First-principles data

Within r2SCAN, tetragonal Ag2SrGe2 (#139) is found to have a volume of 21.5 Å3/atom. Experimentally, Ag2SrGe2 (I4/mmm) has a volume of 21.49 Å³/atom (diffraction).

vacancy-ordered double perovskite TiK2Cl6 (#225) was studied in r2SCAN+rVV10, where its volume equals 25.2 Å3/atom. In experiments on TiK2Cl6 (Fm-3m), the volume is 26.08 Å³/atom (diffraction).

Within r2SCAN+rVV10, Ca2SbI (R-3m) is found to have a volume of 34.2 Å3/atom.

vacancy-ordered double perovskite Cs2SnCl6 (Fm-3m) was studied in r2SCAN+rVV10, where its volume equals 30.2 Å3/atom. In the lab, it shows a volume of 30.78 Å³/atom (diffraction).

Within r2SCAN, tetragonal In2BeS4 (#121) is found to have a volume of 22.8 Å3/atom.

Within r2SCAN+rVV10, vacancy-ordered double perovskite ZrCs2Cl6 is found to have a volume of 30.5 Å3/atom. Measurements on ZrCs2Cl6 (Fm-3m) find a volume of 31.50 Å³/atom (diffraction).